{"formula": "SnZnTi4N2", "sg": "#187", "case": "+1% biaxial strain in the (0001) plane, other dimensions held", "xc": "PET-OMAD-S (machine-learned potential)", "energy relative to the unstrained structure [meV per atom]": 2.745, "mean in-plane stress (negative in compression) [GPa]": 3.200}
{"formula": "Ta3Cr2NbC6", "sg": "#143", "xc": "SevenNet-0 (machine-learned potential)", "arithmetic mean of the Voigt and Reuss shear moduli [GPa]": 52.22, "isotropic Young's modulus in the Voigt–Reuss–Hill (VRH) scheme [GPa]": 145.1, "C11 [GPa]": 269.1, "C12 [GPa]": 196.2, "C13 [GPa]": 168.7, "C33 [GPa]": 380.6}
{"formula": "Ga4InSb5", "sg": "#160", "case": "-1% uniaxial strain along [0001]", "xc": "DFT (PBEsol)", "calculated VBM–CBM gap [eV]": 0.00}
{"formula": "ZrHfSr2O6", "sg": "#38", "xc": "DFT (PBE)", "heat of formation [eV per atom]": -3.33}
{"formula": "Al2NAs", "sg": "#156", "xc": "PET-OMAD-S (machine-learned potential)", "C44 [GPa]": 33.92, "polycrystalline Poisson's ratio ν (Hill average)": 0.357, "Vickers hardness H_V from an empirical formula [GPa]": 4.726, "speed of sound (longitudinal, polycrystalline) [km/s]": 6.149, "v_t (polycrystal) [km/s]": 2.901, "Θ_D (elastic) [K]": 386.1}
{"formula": "NbCrN2", "sg": "#166", "xc": "DFT (PBEsol)", "DOS near E_F (about ±0.2 eV) [states/eV per atom]": 0.512, "mean Fermi velocity ⟨v_F⟩ [10⁵ m/s]": 4.901, "DOS spin polarization near E_F [%]": 1.65, "largest on-site spin moment [μB]": 1.753}
{"formula": "w-BN", "sg": "P63mc", "case": "+2% biaxial strain in the (10-10) plane, other dimensions held", "xc": "GW (G0W0@PBE)", "calculated E_g^dir [eV]": 9.954, "observed": "BN (hexagonal layered, P63/mmc): smallest direct gap 6.36 eV (film, 300 K, photocurrent excitation spectroscopy)"}
{"formula": "PtNiGe", "sg": "Pm", "case": "+1% uniaxial strain along [001]", "xc": "DFT (PBEsol)", "lattice parameter a [Å]": 6.278, "lattice parameter b [Å]": 3.447, "unit cell dimension c [Å]": 6.445, "ρ [g/cc]": 13.29, "mean nearest-neighbor separation [Å]": 2.382, "distance from platinum to the closest atom in its first coordination shell [Å]": 2.414}